Computed values

Formula & Space group & Functional & V/N [Å³/atom] & lab value \\
\hline
V5Ru & Cmmm & DFT (r2SCAN) & 13.2 & - \\
Ba3SrTa2O9 & P-3m1 & TM & 15.6 & Ba3SrTa2O9 (P63/mmc): volume 16.34 Å³/atom (diffraction) \\